DFT results

compound, symmetry, system, observed, method, volume [Å³/atom]
B11 ZrAg, P4/nmm, -1.5% biaxial strain in the (100) plane, unstrained ZrAg (P4/nmm): volume = 19.85 Å³/atom (diffraction), DFT (LDA), 18.7